Within DFT (r2SCAN), CrSrN$_2$ [#122] is found to have a bulk modulus of 115 GPa.
Within DFT (r2SCAN), GaPt$_2$Sc [#225] is found to have a mass density of 13.02 g/cm3, a cohesive energy E$_c$ of 5.57 eV atom⁻¹ and a total DOS at the Fermi energy of 0.412 per eV per atom.
Within DFT (r2SCAN), C15 Fe$_2$Am is found to have a magnetic moment of 0.73 μ_B/atom. In the lab, it shows a saturation moment per atom of 1.043 μB (polycrystal, 4.2 K, Faraday magnetization up to 80 kOe).
AlAg$_2$IO$_6$ [#146] was studied in r²SCAN+rVV10, where its volume equals 12.4 Å³ per atom.
β-LiAsSe$_2$ was studied in an optimally tuned hybrid (PBE-based, with a spin-orbit correction), where its excess of the minimum direct energy gap over E$_g$ as predicted by the optimally tuned hybrid equals 0.09 eV.
Within DFT (r2SCAN), HfTa2W4 [P1] is found to have a volume of 17.5 Å³ per atom.
Pt$_2$ScTh [#225] was studied in DFT (r2SCAN), where its volume equals 21.2 Å³ per atom.
MnTa$_2$Mg [#225] (nonmagnetic calculation) was studied in DFT (r2SCAN), where its mass density equals 11.56 g/cm3, its cohesive energy E$_c$ equals 4.79 eV atom⁻¹ and its total DOS at the Fermi energy equals 0.908 per eV per atom.
CaAg2HfO4 [Pbcm] was studied in DFT (r2SCAN), where its magnetic moment equals 0.00 μ_B/atom.
Dy2PdGeO6 [P-1, triclinic] was studied in DFT (r2SCAN), where its volume equals 13.2 Å³ per atom.
The (21-30) surface of InPa2S6 [P-3] was studied in r²SCAN+rVV10, where its surface energy γ equals 0.68 J/m^2.
Within r²SCAN+U, TcRuCrO$_3$F$_6$ [#158] is found to have a heat of formation of -2.25 eV atom⁻¹.
SnCuP [#164] was studied in r²SCAN+rVV10, where its volume equals 18.6 Å³ per atom.
Within DFT (r2SCAN), RuSi$_2$O$_6$ [#4] is found to have a heat of formation of -2.36 eV atom⁻¹.
RuTe [#8] was studied in the learned potential PET-MAD, at its own relaxed structure and not DFT's, where its mean atomic volume of the MLFF-optimized structure equals 20.88 Å³ per atom, its formation energy ΔE$_f$ with structures relaxed and evaluated by a machine-learned interatomic potential equals -0.058 eV atom⁻¹ and its MLIP energy above competing phases (MLIP-relaxed structures) equals 238 meV/atom.
Within r²SCAN+U, VRbP$_2$O$_7$ [#14] is found to have a heat of formation of -2.61 eV atom⁻¹.